formula, space group, system, method, remark, cell volume per atom [A^3/atom], observed
RuTa4W3, "Fmmm, #69", -, DFT-r2SCAN, -, 16.6, -
Cu8Ga4Mn2TiZr, "I4/mmm, #139", -, DFT-PBEsol, -, 13.3, -
BMo, "I4_1/amd, #141", 4 GPa, DFT (LDA), -, 9.9, BMo (I41/amd) at ambient pressure: volume = 10.23 Å³/atom (diffraction)
AsGa2In3Sb4, "R3m, #160", under biaxial strain of +1% in the (0001) plane, WC, -, 31.9, -
AgZn2Zr, "Fm-3m, #225", -, PET-OMat-S (machine-learned potential), -, 17.0, -
CdHgSe2, P4/mmm, at 1 GPa, DFT-r2SCAN, -, 23.1, -
C3MoNbSi, "P3m1, #156", "P3m1 site ordering, fraction of unlike pairs = 21%", DFT-r2SCAN, -, 12.5, -
Ba2O4Ta, "I4/mmm, #139", +1.6% strain applied along the [001] axis, DFT-r2SCAN, -, 16.2, -
1T-PtTe2, -, under biaxial strain of -1% in the (0001) plane, DFT-PBEsol, doubtful: it relaxed to a cell whose proportions differ from the given one's by over 8%, 23.9, unstrained PtTe2 (P-3m1): volume = 24.43 Å³/atom (diffraction)
AgAu2CuIn4Te8, "Amm2, #38", under biaxial strain of +1% in the (001) plane, DFT-PBEsol, -, 31.9, -
trirutile-type MgO6Ta2, -, under biaxial strain of -3% in the (001) plane, DFT-r2SCAN, -, 10.9, unstrained MgO6Ta2 (P42/mnm): volume = 11.38 Å³/atom (diffraction)
infinite-layer SrCuO2, P4/mmm, +0.75% uniaxial strain along [001], rMS-RPBEl, -, 13.8, -
C4MoSiTi2, "P3m1, #156", -, DFT-r2SCAN, -, 12.3, -
In4NPAs2, P3m1, at 2 GPa, GFN1-xTB (tight binding), -, 23.8, -
BCGa2Nb4, "P-31m, #162", -, DFT-r2SCAN, -, 14.8, -
Al4Hf2Y, "I4/mmm, #139", under biaxial strain of -1.6% in the (001) plane, DFT-PBEsol, -, 19.4, -
MgPbSnTe3, P3m1, +1.5% uniaxial strain along [0001], PET-OMat-S (machine-learned potential), -, 31.9, -
At6Rb2Te, "I4/m, #87", -, DFT-PBEsol, -, 44.4, -
Mg3S5SeZn3, "P1, #1", -, DFT-PBEsol, -, 21.4, -
Co4Ga3Sn, "R-3m, #166", -, MACE-MPA-0 (machine-learned potential), -, 12.8, -
RhTa, "Pnma, #62", -, DFT-r2SCAN, -, 15.8, -
inverse perovskite InNSc3, -, -, WC, -, 17.2, volume = 17.60 Å³/atom (diffraction)
TaCrW2C3, R3m, -, DFT-PBEsol, -, 10.8, -
ordered FeSn1.25Si0.75, "C2, #5", -, DFT-PBEsol, -, 18.4, -